Simulation summary

With r2SCAN+D3(BJ), we obtain for Lu4N2Te2Se in C2/m an average volume per atom of 23.0 Å³/atom. Calculations on orthorhombic Ta₂AlSn₃ in Fmm2, No. 42 with GGA-PBEsol yield an average volume per atom of 21.5 Å³/atom. Calculations on orthorhombic La₂YSc in Pmmm, No. 47 with r²SCAN yield an average volume per atom of 32.9 Å³/atom. With r²SCAN, we obtain for triclinic Ca₂As₂O₇ in P-1, No. 2 an average volume per atom of 13.0 Å³/atom. Calculations on InGa2Al3As6 in P3m1 (+3% biaxial strain in the (0001) plane) with GGA-PBEsol yield an average volume per atom of 24.7 Å³/atom. Calculations on HfMo2CN2 in I4mm with GGA-PBEsol yield an average volume per atom of 10.8 Å³/atom. Calculations on rhombohedral RbCl in R3m, No. 160 with BLYP yield an average volume per atom of 39.7 Å³/atom. In experiments on RbCl (Fm-3m), the volume is 35.63 Å³/atom (diffraction). With SevenNet-l3i5 (machine-learned potential), we obtain for monoclinic InScGe₂O₇ in C2, No. 5 an average volume per atom of 13.2 Å³/atom.